Simulation summary

- BrF2Y (R-3m): Boltzmann equation in r2SCAN+rVV10 average κ_L at 300 K (BTE, r2SCAN) 2.11 W m⁻¹ K⁻¹, lattice contribution to the thermal conductivity along the least conducting axis at 300 K, calculated by solving the BTE with the r²SCAN functional 0.93 W m⁻¹ K⁻¹, off-diagonal share of the lattice thermal conductivity at 300 K from r2SCAN Boltzmann transport 16 %, mean relative phonon linewidth at 300 K (dispersion-corrected r2SCAN) 4.8 %, κ_L,max/κ_L,min (r2SCAN+vdW, 300 K) 2.9
- calcium niobium sulfide CaNb2S4 (Pbcm), temperature: 300: Boltzmann equation in r2SCAN average κ_L at 300 K (BTE, r2SCAN) 6.13 W m⁻¹ K⁻¹, smallest principal value of the lattice thermal conductivity tensor at 300 K calculated with the r²SCAN functional 1.95 W m⁻¹ K⁻¹, κ_ph anisotropy (most conductive over least conductive direction) at T = 300 K in r2SCAN 4.7, mean relative phonon linewidth at 300 K (r2SCAN) 0.8 %, off-diagonal share of the lattice thermal conductivity at 300 K from r2SCAN Boltzmann transport 3 %
- AgAsO5Th3 (P4/nmm), temperature: 300: Boltzmann equation in r2SCAN average κ_L at 300 K (BTE, r2SCAN) 4.97 W m⁻¹ K⁻¹, smallest principal value of the lattice thermal conductivity tensor at 300 K calculated with the r²SCAN functional 2.07 W m⁻¹ K⁻¹, κ_ph anisotropy (most conductive over least conductive direction) at T = 300 K in r2SCAN 3.1, mean relative phonon linewidth at 300 K (r2SCAN) 2.3 %, off-diagonal share of the lattice thermal conductivity at 300 K from r2SCAN Boltzmann transport 9 %
- half-Heusler LiSbZn, temperature: 300, grain: 50: Boltzmann equation in r2SCAN average κ_L at 300 K (BTE, r2SCAN) 4.54 W m⁻¹ K⁻¹, r2SCAN lattice thermal conductivity at 300 K for a grain size of 50 nm 3.1 W m⁻¹ K⁻¹
- HoLa3O4Te2 (P4mm), temperature: 300: Boltzmann equation in r2SCAN average κ_L at 300 K (BTE, r2SCAN) 4.37 W m⁻¹ K⁻¹, smallest principal value of the lattice thermal conductivity tensor at 300 K calculated with the r²SCAN functional 1.61 W m⁻¹ K⁻¹, κ_ph anisotropy (most conductive over least conductive direction) at T = 300 K in r2SCAN 3.6, mean relative phonon linewidth at 300 K (r2SCAN) 1.9 %, off-diagonal share of the lattice thermal conductivity at 300 K from r2SCAN Boltzmann transport 4 %
- lithium thorium copper phosphide LiThCuP2 (P-3m1), temperature: 300: Boltzmann equation in r2SCAN average κ_L at 300 K (BTE, r2SCAN) 3.92 W m⁻¹ K⁻¹
- Ba3Rh(CN)3 (P63/m): Boltzmann equation in r2SCAN average κ_L at 300 K (BTE, r2SCAN) 1.83 W m⁻¹ K⁻¹
- gallium zirconium sulfide GaZrS3 (P-3m1): Boltzmann equation in r2SCAN+rVV10 average κ_L at 300 K (BTE, r2SCAN) 13.26 W m⁻¹ K⁻¹, lattice contribution to the thermal conductivity along the least conducting axis at 300 K, calculated by solving the BTE with the r²SCAN functional 1.57 W m⁻¹ K⁻¹, off-diagonal share of the lattice thermal conductivity at 300 K from r2SCAN Boltzmann transport 1 %, mean relative phonon linewidth at 300 K (dispersion-corrected r2SCAN) 2.3 %, κ_L,max/κ_L,min (r2SCAN+vdW, 300 K) 12.2
- S3SrTe (P212121), temperature: 300: Boltzmann equation in r2SCAN average κ_L at 300 K (BTE, r2SCAN) 0.50 W m⁻¹ K⁻¹
- copper cobalt aluminum oxide Cu2CoAlO4 (P-3m1), temperature: 300, grain: 20: Boltzmann equation in r2SCAN average κ_L at 300 K (BTE, r2SCAN) 78.59 W m⁻¹ K⁻¹, r2SCAN lattice thermal conductivity at 300 K for a grain size of 20 nm 15.9 W m⁻¹ K⁻¹
- ClErO (R-3m), temperature: 300: Boltzmann equation in r2SCAN+rVV10 average κ_L at 300 K (BTE, r2SCAN) 13.51 W m⁻¹ K⁻¹, lattice contribution to the thermal conductivity along the least conducting axis at 300 K, calculated by solving the BTE with the r²SCAN functional 1.41 W m⁻¹ K⁻¹, κ_L,max/κ_L,min (r2SCAN+vdW, 300 K) 13.9, mean relative phonon linewidth at 300 K (dispersion-corrected r2SCAN) 1.0 %, off-diagonal share of the lattice thermal conductivity at 300 K from r2SCAN Boltzmann transport 0.0 %
- BO3Rh (R-3c), temperature: 300, grain: 20: Boltzmann equation in r2SCAN average κ_L at 300 K (BTE, r2SCAN) 63.10 W m⁻¹ K⁻¹, r2SCAN lattice thermal conductivity at 300 K for a grain size of 20 nm 11.7 W m⁻¹ K⁻¹
- NaTaS2 (P63/mmc), temperature: 300: Boltzmann equation in r2SCAN average κ_L at 300 K (BTE, r2SCAN) 19.27 W m⁻¹ K⁻¹
- 2H-SnS2 (P-3m1): Boltzmann equation in r2SCAN+rVV10 average κ_L at 300 K (BTE, r2SCAN) 11.57 W m⁻¹ K⁻¹, lattice contribution to the thermal conductivity along the least conducting axis at 300 K, calculated by solving the BTE with the r²SCAN functional 2.34 W m⁻¹ K⁻¹, off-diagonal share of the lattice thermal conductivity at 300 K from r2SCAN Boltzmann transport 1 %, mean relative phonon linewidth at 300 K (dispersion-corrected r2SCAN) 1.9 %, κ_L,max/κ_L,min (r2SCAN+vdW, 300 K) 6.9; vs expt.: SnS2 (P-3m1): thermal conductivity 3.45 W/(m K) (nanostructure, 16 nm, in the basal plane, 295 K, microfabricated thermoelectric measurement platform)
- Cl3NbS3Ta2 (P3m1), temperature: 300: Boltzmann equation in r2SCAN+rVV10 average κ_L at 300 K (BTE, r2SCAN) 47.96 W m⁻¹ K⁻¹, off-diagonal share of the lattice thermal conductivity at 300 K from r2SCAN Boltzmann transport 0.0 %
- cobalt phosphide CoP2 (P21/c), temperature: 300: Boltzmann equation in r2SCAN average κ_L at 300 K (BTE, r2SCAN) 57.19 W m⁻¹ K⁻¹, off-diagonal share of the lattice thermal conductivity at 300 K from r2SCAN Boltzmann transport 0.0 %
- PtHfSe2S2 (P-3m1), temperature: 300: Boltzmann equation in r2SCAN+D4 average κ_L at 300 K (BTE, r2SCAN) 26.92 W m⁻¹ K⁻¹
- GeTe4Ti (Cmc21): Boltzmann equation in r2SCAN+D4 average κ_L at 300 K (BTE, r2SCAN) 2.99 W m⁻¹ K⁻¹, lattice contribution to the thermal conductivity along the least conducting axis at 300 K, calculated by solving the BTE with the r²SCAN functional 0.76 W m⁻¹ K⁻¹, off-diagonal share of the lattice thermal conductivity at 300 K from r2SCAN Boltzmann transport 2 %
- HfPb3S7Si (P63), temperature: 300: Boltzmann equation in r2SCAN+rVV10 average κ_L at 300 K (BTE, r2SCAN) 0.67 W m⁻¹ K⁻¹, lattice contribution to the thermal conductivity along the least conducting axis at 300 K, calculated by solving the BTE with the r²SCAN functional 0.45 W m⁻¹ K⁻¹, highest-to-lowest directional ratio of lattice thermal conductivity κ_l at 300 K obtained by solving the BTE with r2SCAN force constants 2.45, mean relative phonon linewidth at 300 K (dispersion-corrected r2SCAN) 5.8 %, relative coherence contribution to the lattice thermal conductivity at 300 K (dispersion-corrected r2SCAN) 38 %
- MgInAlS4 (I-4): Boltzmann equation in r2SCAN average κ_L at 300 K (BTE, r2SCAN) 7.96 W m⁻¹ K⁻¹, average phonon linewidth-to-frequency ratio at 300 K from the Boltzmann transport equation with r2SCAN 1.1 %
- yttrium uranium oxide Y6UO12 (R-3): Boltzmann equation in r2SCAN average κ_L at 300 K (BTE, r2SCAN) 4.95 W m⁻¹ K⁻¹
- Na2Be2AsP (P-6m2), temperature: 300: Boltzmann equation in r2SCAN average κ_L at 300 K (BTE, r2SCAN) 10.13 W m⁻¹ K⁻¹, smallest principal value of the lattice thermal conductivity tensor at 300 K calculated with the r²SCAN functional 2.14 W m⁻¹ K⁻¹, κ_ph anisotropy (most conductive over least conductive direction) at T = 300 K in r2SCAN 6.6, mean relative phonon linewidth at 300 K (r2SCAN) 1.3 %, off-diagonal share of the lattice thermal conductivity at 300 K from r2SCAN Boltzmann transport 1 %
- BiO6SbSr2 (P21/c), temperature: 300: Boltzmann equation in r2SCAN average κ_L at 300 K (BTE, r2SCAN) 1.86 W m⁻¹ K⁻¹, lattice contribution to the thermal conductivity along the least conducting axis at 300 K, calculated by solving the BTE with the r²SCAN functional 1.79 W m⁻¹ K⁻¹, highest-to-lowest directional ratio of lattice thermal conductivity κ_l at 300 K obtained by solving the BTE with r2SCAN force constants 1.08
- gallium tungsten nitride GaWN3 (Cc), temperature: 300, grain: 50: Boltzmann equation in r2SCAN average κ_L at 300 K (BTE, r2SCAN) 11.51 W m⁻¹ K⁻¹, r2SCAN lattice thermal conductivity at 300 K for a grain size of 50 nm 5.1 W m⁻¹ K⁻¹
- calcium beryllium zinc arsenide CaBeZnAs2 (P3m1), temperature: 300, grain: 50: Boltzmann equation in r2SCAN average κ_L at 300 K (BTE, r2SCAN) 4.78 W m⁻¹ K⁻¹, lattice contribution to the thermal conductivity along the least conducting axis at 300 K, calculated by solving the BTE with the r²SCAN functional 3.04 W m⁻¹ K⁻¹, highest-to-lowest directional ratio of lattice thermal conductivity κ_l at 300 K obtained by solving the BTE with r2SCAN force constants 1.86, average phonon linewidth-to-frequency ratio at 300 K from the Boltzmann transport equation with r2SCAN 2.3 %, off-diagonal share of the lattice thermal conductivity at 300 K from r2SCAN Boltzmann transport 2 %, r2SCAN lattice thermal conductivity at 300 K for a grain size of 50 nm 2.7 W m⁻¹ K⁻¹
- strontium gallium arsenide SrGa4As4 (P-3m1), temperature: 300, grain: 50: Boltzmann equation in r2SCAN average κ_L at 300 K (BTE, r2SCAN) 10.68 W m⁻¹ K⁻¹, lattice contribution to the thermal conductivity along the least conducting axis at 300 K, calculated by solving the BTE with the r²SCAN functional 9.10 W m⁻¹ K⁻¹, highest-to-lowest directional ratio of lattice thermal conductivity κ_l at 300 K obtained by solving the BTE with r2SCAN force constants 1.26, average phonon linewidth-to-frequency ratio at 300 K from the Boltzmann transport equation with r2SCAN 0.8 %, off-diagonal share of the lattice thermal conductivity at 300 K from r2SCAN Boltzmann transport 1 %, r2SCAN lattice thermal conductivity at 300 K for a grain size of 50 nm 5.2 W m⁻¹ K⁻¹
- Hg2INaO2 (P6222): Boltzmann equation in r2SCAN average κ_L at 300 K (BTE, r2SCAN) 2.44 W m⁻¹ K⁻¹
- hexagonal O4PY, temperature: 300: Boltzmann equation in r2SCAN average κ_L at 300 K (BTE, r2SCAN) 3.55 W m⁻¹ K⁻¹; vs expt.: O4PY (I41/amd): thermal conductivity 12.02 W/(m K) (polycrystal, 98% dense, 293 K, from thermal diffusivity and specific heat)
- antifluorite K2O (Fm-3m), temperature: 300: Boltzmann equation in r2SCAN average κ_L at 300 K (BTE, r2SCAN) 3.88 W m⁻¹ K⁻¹, lattice contribution to the thermal conductivity along the least conducting axis at 300 K, calculated by solving the BTE with the r²SCAN functional 3.88 W m⁻¹ K⁻¹, highest-to-lowest directional ratio of lattice thermal conductivity κ_l at 300 K obtained by solving the BTE with r2SCAN force constants 1.00
- CsLaS6 (P4/nbm), temperature: 300: Boltzmann equation in r2SCAN average κ_L at 300 K (BTE, r2SCAN) 0.76 W m⁻¹ K⁻¹
- barium yttrium copper sulfide BaYCuS3 (Cmcm), temperature: 300: Boltzmann equation in r2SCAN+rVV10 average κ_L at 300 K (BTE, r2SCAN) 3.07 W m⁻¹ K⁻¹, off-diagonal share of the lattice thermal conductivity at 300 K from r2SCAN Boltzmann transport 4 %
- AlBO4Pb (Pnma), temperature: 300: Boltzmann equation in r2SCAN average κ_L at 300 K (BTE, r2SCAN) 4.97 W m⁻¹ K⁻¹, smallest principal value of the lattice thermal conductivity tensor at 300 K calculated with the r²SCAN functional 4.05 W m⁻¹ K⁻¹, κ_ph anisotropy (most conductive over least conductive direction) at T = 300 K in r2SCAN 1.6, mean relative phonon linewidth at 300 K (r2SCAN) 1.7 %, off-diagonal share of the lattice thermal conductivity at 300 K from r2SCAN Boltzmann transport 8 %